{"formula": "trigonal Ag6Co5Cu", "sg": "P3m1", "xc": "MACE-MPA-0 (machine-learned potential)", "atomic volume [Å³ per atom]": 14.8}
{"formula": "cubic AlMo6Ti", "sg": "Pm-3", "case": "uniaxially strained by -1.5% along [111]", "xc": "RPBE", "atomic volume [Å³ per atom]": 15.9}
{"formula": "monoclinic MnNiO8W2", "sg": "C2/m", "xc": "PBE+U", "atomic volume [Å³ per atom]": 14.5}
{"formula": "tetragonal bismuth scandate", "sg": "P4mm", "xc": "PBEsol", "atomic volume [Å³ per atom]": 14.2, "lab value": "BiScO3 (C2): volume = 13.73 Å³/atom (diffraction)"}
{"formula": "Pb2TiSnO6", "sg": "I4/m", "case": "-0.5% biaxial strain in the (110) plane", "xc": "SevenNet-0 (machine-learned potential)", "atomic volume [Å³ per atom]": 13.2}
{"formula": "trigonal S3SeSn2", "sg": "P3m1", "case": "at 1 gigapascals", "xc": "PET-OMat-S+D3(BJ) (machine-learned potential)", "atomic volume [Å³ per atom]": 22.7}
{"formula": "cubic Ba2O6PbTi", "sg": "Fm-3m", "xc": "PBE", "atomic volume [Å³ per atom]": 14.5}
{"formula": "Co2Ni3Si10", "sg": "R-3m", "case": "+0.8% biaxial strain in the (0001) plane", "xc": "MACE-MPA-0 (machine-learned potential)", "atomic volume [Å³ per atom]": 13.4}
{"formula": "Hg4MgSeTe4", "sg": "R3m", "xc": "PBEsol", "atomic volume [Å³ per atom]": 33.3}
{"formula": "purple plague (AuAl2)", "sg": "Fm-3m", "case": "at 16 gigapascals", "xc": "EAM (force field)", "atomic volume [Å³ per atom]": 16.6, "lab value": "AuAl2 (Fm-3m) at ambient pressure: volume = 18.00 Å³/atom (diffraction)"}
{"formula": "monoclinic N3Nb2Ta", "sg": "Cm", "case": "-2.4% biaxial strain parallel to (001)", "xc": "PBEsol", "atomic volume [Å³ per atom]": 10.3}
{"formula": "SrBaHf2O6", "sg": "P4/mmm", "case": "-0.5% uniaxial strain along [110]", "xc": "PET-OMAD-S (machine-learned potential)", "atomic volume [Å³ per atom]": 14.0}
{"formula": "trigonal CaO3Sr2", "sg": "P-3m1", "xc": "rigid-ion Morse (force field)", "atomic volume [Å³ per atom]": 15.8}
{"formula": "trigonal Bi2Pt3", "sg": "P-3m1", "xc": "PBEsol", "atomic volume [Å³ per atom]": 22.5}
{"formula": "CoAl2", "sg": "P-3m1", "case": "at 4 GPa", "xc": "PBEsol", "atomic volume [Å³ per atom]": 12.9}
{"formula": "Pb4FeRuTa2O12", "sg": "I4/mmm", "case": "-3% uniaxial strain along [100]", "xc": "MACE-MPA-0 (machine-learned potential)", "atomic volume [Å³ per atom]": 13.2}